1. C32H34N2O2S2 in P-1, No. 2: HSE06+D3(BJ) (remark: doubtful: the cell isn't fully relaxed) average volume per atom 9.1 Å³/atom [measured: volume = 9.44 Å³/atom (173 K, diffraction)]